First-principles data

Calculations on OsGa3 in P42/mnm with r²SCAN yield a volume of 18 A^3/atom.
With r2SCAN+rVV10, we obtain for ZrSi2 in I4/mmm a volume of 16 A^3/atom. Experiment gives ZrSi2 (Cmcm) a volume of 16.79 Å³/atom (diffraction).
With r²SCAN, we obtain for Nb4TaTi3Si4 in C2/m a volume of 16 A^3/atom.
With HSE12s, we obtain for EuAgSF in P4/nmm a volume of 19 A^3/atom.
With GFN1-xTB (tight binding), we obtain for GaAs in P63/mmc a volume of 20 A^3/atom. Measurements on GaAs (F-43m) find a volume of 22.59 Å³/atom (diffraction).
Calculations on D03 Ta3W with LDA yield a volume of 17 A^3/atom.
Calculations on InAl3Sb4 in P3m1 with PET-OMat-S (machine-learned potential) yield a volume of 32 A^3/atom.
With LDA, we obtain for RbTaO3 in Pm-3m a volume of 13 A^3/atom. When RbTaO3 (C2/m) is measured, the volume is 16.53 Å³/atom (diffraction).
Calculations on w-BN in P63mc (-2.4% uniaxial strain along [1-100]) with GGA-PBEsol yield a volume of 6 A^3/atom. Experimentally, unstrained BN (F-43m) has a volume of 5.91 Å³/atom (diffraction).
With r²SCAN, we obtain for MnRh2Sn in I4/mmm a volume of 15 A^3/atom. Measurements on MnRh2Sn (Fm-3m) find a volume of 15.27 Å³/atom (diffraction).
With r²SCAN, we obtain for Ba3SrGe2Se8 in Pm a volume of 31 A^3/atom.
Calculations on InNbCu4 in F-43m with HSE yield a volume of 14 A^3/atom.
Calculations on ZnIr2Sn2 in C2/m with SevenNet-l3i5 (machine-learned potential) yield a volume of 19 A^3/atom.
With TM, we obtain for B4PAsSb2 in I-42m (+1.5% biaxial strain in the (001) plane) a volume of 15 A^3/atom.
Calculations on L12 VRh3 (+1.5% [111] uniaxial strain) with HSE yield a volume of 13 A^3/atom. As measured, unstrained VRh3 (Pm-3m) has a volume of 13.66 Å³/atom (diffraction).
Calculations on In4Sn in C2/m (biaxial ε∥ = -1.5%, (001) plane) with AM05 yield a volume of 25 A^3/atom.
With LDA, we obtain for K4SiGeP4 in I222 a volume of 26 A^3/atom.
Calculations on TiIr2Sn in I4/mmm with HSE yield a volume of 16 A^3/atom.
Calculations on Tl2CdGeS4 in I-42m with r²SCAN yield a volume of 25 A^3/atom.
Calculations on La2PdTe in R-3m with HSE03 yield a volume of 31 A^3/atom.
With HISS, we obtain for Ta3Tl in P4/mmm (at 1.5 GPa) a volume of 19 A^3/atom.
Calculations on MgScPt in P21/m with vdW-DF3-opt2 yield a volume of 18 A^3/atom.
With GGA-PBEsol, we obtain for hexagonal Na3Sb in P63/mmc a volume of 29 A^3/atom. Experiment gives Na3Sb (P63/mmc) a volume of 29.48 Å³/atom (diffraction).
With GGA-PBEsol, we obtain for wurtzite ZnTe a volume of 28 A^3/atom. In the lab, ZnTe (P63mc) shows a volume of 27.59 Å³/atom (diffraction).
Calculations on In3GaTeS3 in Pm (biaxial ε∥ = +1%, (001) plane) with LDA (remark: doubtful: it relaxed to a cell whose proportions differ from the given one's by over 8%) yield a volume of 24 A^3/atom.
Calculations on La4Pt4SbP3 in Imm2 with GGA-PBEsol yield a volume of 22 A^3/atom.
With EAM (force field), we obtain for NiPt3Al8 in Pm-3m a volume of 17 A^3/atom.
With GGA-PBEsol, we obtain for In6BP4As3 in R3m a volume of 25 A^3/atom.
With MACE-MPA-0 (machine-learned potential), we obtain for Ca2ZnPAs in Cmc21 a volume of 23 A^3/atom.
Calculations on VNb2C2 in R-3m with r²SCAN yield a volume of 12 A^3/atom.
Calculations on BaAg2Si2 in I4/mmm with r2SCAN-L yield a volume of 22 A^3/atom.
Calculations on HfTiNi2W2 in Imm2 with GGA-PBEsol yield a volume of 15 A^3/atom.